Simulation summary

## BaCuMnF7 in C2/c
PBE+U results
calculated k-mesh bandgap (can be wider than the actual bandgap, values under 0.1 eV given as 0): 1.10 eV

## monoclinic SrGa₂As₂ in P2₁/c, -1% biaxial strain parallel to (001)
PBEsol results
calculated Eg^dir: 1.234 eV

## orthorhombic GeTeSe₄ in Cmmm
PBEsol results
N(E) within ~0.2 eV of EF: 0.625 states/eV per atom

## rutile GeO2 in P42/mnm, +1.5% biaxial strain in the (001) plane
PET-OMat-S (machine-learned potential) results
energy relative to the unstrained structure: 3.869 meV/atom
direction-averaged in-plane stress σip (positive for tension): 4.017 GPa

## ScN in P63/mmc, -0.75% biaxial strain in the (0001) plane
LDA results
lattice strain perpendicular to the (0001) planes: 0.345 %

## Li2TaNbO6 in R3, at 8 GPa
r2SCAN results
calculated band gap: 4.19 eV

## orthorhombic TiPtSi₂ in Pmn2₁, -0.75% biaxial strain parallel to (001)
SevenNet-l3i5 (machine-learned potential) results
energy relative to the unstrained structure: 0.875 meV/atom
direction-averaged in-plane stress σip (positive for tension): -1.297 GPa

## tetragonal MgSnSe₂ in P4/nmm
r²SCAN+rVV10 results
ρ: 4.331 g/cm^3
mean nearest-neighbour (NN) spacing: 2.710 angstrom
a-axis lattice constant: 5.153 angstrom
lattice parameter c: 8.692 angstrom
mean distance between the selenium site and the 4 closest atoms: 2.710 angstrom

## SnSi3O8 in P2/m
PW91 results
volume per atom: 9.1 A^3/atom

## anatase TiO2 in I41/amd, +1% uniaxial strain along [001]
LDA results
strain averaged over the two transverse directions: -0.282 %

## Mg2ZrGeO6 in R3
PBE results
remark: doubtful
hole effective mass mh* harmonically averaged over directions: 1.721 m_0

## rhombohedral In₄GaAl₂P₇ in R3m, -3% [0001] uniaxial strain, lateral dimensions fixed
MACE-MPA-0+D3(BJ) (machine-learned potential) results
energy relative to the unstrained structure: 10.03 meV/atom
uniaxial tensile stress (negative in compression): -4.618 GPa

## hexagonal Mn₂IrCoGe₂ in P6̄m2, +2% biaxial (0001) strain at constant perpendicular cell length
MACE-MPA-0 (machine-learned potential) results
energy relative to the unstrained structure: 15.36 meV/atom
direction-averaged in-plane stress σip (positive for tension): 8.532 GPa

## orthorhombic TiVSi₂ in Pmmm, shear strain of +2.4% between the [100] and [010] directions
r2SCAN results
N(E) within ~0.2 eV of EF: 0.641 states/eV per atom
⟨vF⟩: 4.145 10⁵ m/s
energy relative to the unstrained structure: 4.201 meV/atom
shear stress: 4.179 GPa

## LiSbO2 in R-3m
PBE results
lowest zone-center optical phonon frequency (negative if imaginary): -206.6 cm^-1

## cubic Ti₂C (dititanium carbide) in Fd3̄m
PBE results
a-axis lattice constant: 8.636 angstrom
ρ: 4.444 g/cm^3
mean nearest-neighbour (NN) spacing: 2.107 angstrom
shortest Ti–neighbor distance in the first coordination shell: 2.107 angstrom
maximum distance from Ti to its first-shell neighbors: 2.107 angstrom
measured: a = 8.6 Å (ordered carbon vacancies, 33 at.% C)

## monoclinic SnGeSi₄N₈ in Pm
HSE06@PBE results
calculated Eg^dir: 4.265 eV

## TiWSi4 in Amm2
r2SCAN results
volume per atom: 13.9 A^3/atom

## rhombohedral InGa₂AlS₆ in R3
PBEsol results
me*: 0.11 m_0

## beta-carborundum, uniaxially strained by +3% along [110]
LDA (VWN) results
me*: 0.30 m_0
measured: unstrained SiC (zincblende, F-43m): electron mass = 0.31 m_e

## cubic ordered Mg₀.₅Zn₀.₅ in Pm3̄m
PET-OMAD-S (machine-learned potential) results
volume per atom: 17.2 A^3/atom

## monoclinic K₃Na₃Cu₆As₄ in Cm
PBEsol results
hole effective mass mh* harmonically averaged over directions: 0.509 m_0

## hexagonal Zr₃O in P6₃22, uniaxially strained by -1% along [112̄0]
PBEsol results
lattice parameter c: 5.171 angstrom
ρ: 6.921 g/cm^3
mean nearest-neighbour (NN) spacing: 2.243 angstrom
shortest Zr–neighbor distance in the first coordination shell: 2.239 angstrom
maximum distance from Zr to its first-shell neighbors: 2.256 angstrom
strain averaged over the two transverse directions: 0.349 %
measured: Zr3O (P6322): a = 5.617, c = 5.185 Å (powder, doped, neutron diffraction)

## rhombohedral VNiF in R3m, -1.5% biaxial strain parallel to (0001)
LDA results
N(E) within ~0.2 eV of EF: 0.952 states/eV per atom
⟨vF⟩: 2.629 10⁵ m/s

## orthorhombic NaLiCu₂Se₂ in Immm
PBEsol+D3(BJ) results
remark: doubtful: it includes the strain energy of another functional's geometry
formation energy from the elements: -0.36 eV atom⁻¹

## cubic dimagnesium stannide
LDA results
Voigt–Reuss–Hill shear modulus: 29.29 GPa
Young's modulus (Voigt–Reuss–Hill average): 73.47 GPa
c11: 83.77 GPa
c12: 32.81 GPa
c44: 32.15 GPa
Poisson's ratio νH in the Hill approximation: 0.254
measured: shear modulus = 34.2 GPa (single crystal, isotropic average of measured single-crystal elastic constants), C11 = 82.4 GPa (300 K), C12 = 20.8 GPa (sound velocities), C44 = 36.6 GPa (300 K)

## AlB3N4 in Imm2, at 2 GPa
PBE+D3(BJ) results
remark: doubtful
hole effective mass mh* harmonically averaged over directions: 1.125 m_0

## Ba2InNbO6 in P4/mmm, +3% biaxial strain in the (001) plane, other dimensions held
PBEsol results
remark: without LO-TO splitting
highest Γ-point phonon frequency: 728 cm^-1

## skutterudite iridium triantimonide, uniaxially strained by -2.4% along [111]
SevenNet-0 (machine-learned potential) results
remark: without LO-TO splitting
highest Γ-point phonon frequency: 178 cm^-1

## rhombohedral PbSi₄CGe₄ in R3m
PBE results
volume per atom: 21.3 A^3/atom

## PbSn3O4, sheet, +2.4% uniaxial strain along a shortest lattice vector, other dimensions held
PET-OMat-S+D3(BJ) (machine-learned potential) results
energy relative to the unstrained structure: 2.629 meV/atom
2D uniaxial stress σ (positive in tension): 0.909 N/m

## monoclinic HfCl₄ (hafnium(IV) chloride) in P2/c, -3% [001] uniaxial strain, lateral dimensions fixed
PET-MAD-S 1.6+D3(BJ) (machine-learned potential) results
energy relative to the unstrained structure: 3.503 meV/atom
uniaxial tensile stress (negative in compression): -1.420 GPa